Compound, Space group, System, experiment, Method, Remark, Result
Rb2PdCl4F2, C2/m, "Cu substituting for Pd, 1 in 4", -, GGA-PBEsol, doubtful, computed largest energy gap near the Fermi level 0.518 eV
orthorhombic AgAlO2, -, -, band gap = 2.95 eV (powder), GW (G₀W₀@r²SCAN), -, computed largest energy gap near the Fermi level 2.477 eV; computed E_gap (HOMO-LUMO) 2.477 eV
HgO, "C2/c, #15", "Ag replacing Hg, 1 in 18", undoped HgO (Pnma): band gap = 2.21 eV (300 K), HSE06+D3(BJ), -, computed largest energy gap near the Fermi level 1.593 eV; computed E_gap (HOMO-LUMO) 1.593 eV; total magnetic moment per cell 1 Bohr magnetons; largest single-site spin moment (m_max) 0.460 Bohr magnetons
Cs3ZnH5, I4/mcm, "Ga substituting for Zn, 1 in 4", -, BEEF-vdW, -, computed largest energy gap near the Fermi level 2.756 eV; computed E_gap (HOMO-LUMO) 0.000 eV